DFT results

## VCo₃Si₄ in R3
SevenNet-l3i5 (machine-learned potential) results
formation energy per atom: -0.54 eV per atom

## W₂MoN₃ in P3m1
rVV10 results
formation energy per atom: -0.16 eV per atom

## Ta₄CrC₅ in R3̄m
DFT-LDA results
remark: doubtful: it includes the strain energy of another functional's geometry
formation energy per atom: -0.48 eV per atom

## TiMoSe2Te2 in Pm
SevenNet-l3i5 (machine-learned potential) results
remark: doubtful: it includes the strain energy of another functional's geometry
formation energy per atom: -0.59 eV per atom

## Pd₂GeAl in C222
LAK results
remark: doubtful: it includes the strain energy of another functional's geometry
formation energy per atom: -0.26 eV per atom

## Ni₃AgIn₂ in I4mm
r2SCAN meta-GGA results
remark: doubtful: it includes the strain energy of another functional's geometry
formation energy per atom: 0.06 eV per atom

## beta-trisilicon tetranitride
DFT-LDA results
remark: doubtful: it includes the strain energy of another functional's geometry
formation energy per atom: -1.48 eV per atom
experimental value: formation enthalpy -828 kJ/mol (powder, 298.15 K, fluorine combustion calorimetry)

## ordered Sn₀.₃Si₀.₇ in I4̄m2
r2SCAN meta-GGA results
formation energy per atom: 0.14 eV per atom

## In₅PS₄Cl₂ in Amm2
DFT (PBE) results
formation energy per atom: -0.47 eV per atom

## MgGe₂WO₅ in P3m1
vdW-DF-cx results
remark: doubtful: it includes the strain energy of another functional's geometry
formation energy per atom: -1.43 eV per atom

## Ga2AlAs3 in P63mc
PBE+D3(BJ) results
formation energy per atom: -0.34 eV per atom

## BiAsTe₂ in P3m1
PBE+D3(BJ) results
formation energy per atom: -0.08 eV per atom

## TaNb₂C₃ in C2/c
PET-OMat-S (machine-learned potential) results
formation energy per atom: -0.56 eV per atom

## ordered Cd₀.₇₅Hg₀.₂₅S in Pm
PBE+D3(BJ) results
formation energy per atom: -0.55 eV per atom

## W₂PtNi in Pmmm
DFT (PBEsol) results
formation energy per atom: -0.08 eV per atom

## Ti₁₂In₂TlSn in P6̄m2
r2SCAN meta-GGA results
formation energy per atom: -0.19 eV per atom

## Nb₄CAs₃ in P3m1
DFT-LDA results
formation energy per atom: -0.48 eV per atom

## W₃O₅Se₄ in Amm2
rSCAN results
remark: doubtful: it includes the strain energy of another functional's geometry
formation energy per atom: -1.14 eV per atom

## ScAgC2 in P4/nmm
PET-OMat-S (machine-learned potential) results
formation energy per atom: 0.16 eV per atom

## PtSn4 in Ccce
vdW-DF-C09 results
formation energy per atom: -0.30 eV per atom

## Ga4Te2SeS in Pm
DFT-LDA results
remark: doubtful: it includes the strain energy of another functional's geometry
formation energy per atom: -0.32 eV per atom

## Ga2Se3 in P6122
PET-OMAD-S (machine-learned potential) results
formation energy per atom: -0.53 eV per atom
experimental value: Ga2Se3 (cubic, F-43m): formation enthalpy -408.8 kJ/mol, or -0.8474 eV/atom (298 K)

## W4S5Se3 in Cm, Cm order with 25% unlike pairs
DFT (PBE) results
remark: doubtful: it includes the strain energy of another functional's geometry
formation energy per atom: -0.73 eV per atom

## GaAlN2 in P3m1, P3m1 order with 38% unlike pairs
RPBE+D3 results
remark: doubtful: it includes the strain energy of another functional's geometry
formation energy per atom: -0.82 eV per atom